First-principles data

compound; symmetry; case; method; remark; computed minimum direct energy gap [eV]; observed
In₂C; No. 194; -; hybrid DFT (HSE06); doubtful; 0.325; -
tetragonal rutile SnO₂; -; -; DFT (PBEsol); -; 0.876; band gap 3.6 eV (300 K, optical)
half-Heusler PtYSb; -; -2.25% strain along [111], no Poisson relaxation; hybrid DFT (HSE06); -; 0.857; unstrained PtYSb (F-43m): band gap 0.16 eV (high-temperature resistivity)
SnZnSeO₆; No. 149; -; DFT (r2SCAN); -; 1.811; -
NbTaLi₂O₆; No. 38; biaxially strained by +1% in the (001) plane; revPBE0+SOC; -; 5.917; -
Sr₃Ba₃O₂Se₄; No. 5; -; HSE12; -; 3.389; -
ZnTe; No. 156; -; PBEsol0; -; 2.792; ZnTe (cubic, F-43m): band gap 2.2 eV (298 K)
In₃P₂Sb; No. 119; -; hybrid DFT (HSE06); -; 0.627; -
CuMgAgSe₂; No. 13; -; DFT (PBEsol); -; 1.194; -
ferroelectric NbLiO₃; -; biaxially strained by -2% in the (0001) plane; DFT (r2SCAN); -; 4.109; unstrained NbLiO3 (R3c): smallest direct gap 4.3 eV (single crystal, 298 K, direct transition)
In₂BiSbTe₆; No. 6; biaxially strained by -1.5% in the (001) plane; HSE06+D3(BJ); -; 0.606; -
LaTaO4; I41/amd; -; optB88-vdW; -; 4.570; -